LuAl₃C₃ (space group P6₃/mmc, No. 194)
functional: PBEsol
atomic volume: 12.0 Å³/atom

C2Si3 (space group Cm), -3.6% uniaxial strain along [100]
functional: non-SCC DFTB (tight binding)
atomic volume: 13.5 Å³/atom

Fe₃CoPt₄Mn₄ (space group Pmm2, No. 25)
functional: PBE
net spin moment: 2.15 μ_B/atom

RhCu₃ (space group Cmmm, No. 65), under biaxial strain of -1.5% in the (001) plane
functional: PET-OMAD-S (machine-learned potential)
remark: without LO-TO splitting
maximum zone-center phonon frequency (no LO-TO splitting): 288 cm-1

rock-salt silicon carbide (space group Fm-3m, No. 225)
functional: r2SCAN
atomic volume: 8.3 Å³/atom
experiment: SiC (R3m): volume = 10.33 Å³/atom (diffraction)

CdHgSSe (space group R3m), -1% uniaxial strain along [0001]
functional: Stillinger-Weber (force field)
remark: without LO-TO splitting
maximum zone-center phonon frequency (no LO-TO splitting): 346 cm-1

Ag3Bi2SbSe6 (space group P-3m1), +1.2% shear strain between [1-100] and [0001]
functional: r2SCAN
average nearest-neighbour interatomic distance: 2.861 Å
shortest center-to-vertex distance in the Sb coordination polyhedron: 2.903 Å
longest Sb bond length in the first coordination shell: 2.909 Å

Ni₂Cu (space group I4/mmm, No. 139), under biaxial strain of -1% in the (001) plane
functional: MACE-MPA-0 (machine-learned potential)
elastic strain energy: 1.547 meV per atom
mean biaxial stress (tension positive): -2.271 GPa

LaScO₃ (lanthanum scandate) (space group P3m1, No. 156)
functional: SevenNet-l3i5+D3(BJ) (machine-learned potential)
formation energy per atom: -3.43 eV/atom

Cs₂PbCl₃I₃ (space group R3m, No. 160)
functional: PBEsol0
calculated band-gap energy: 1.07 eV

Au₄In₇Sb (space group Amm2, No. 38), -1.5% strain applied along the [010] axis
functional: PBEsol
longest Sb bond length in the first coordination shell: 2.861 Å
avg. transverse strain εT: 0.507 %

Sc₄YN₅ (space group I4/mmm, No. 139), +1% strain applied along the [001] axis
functional: LAK
calculated direct band gap: 0.573 eV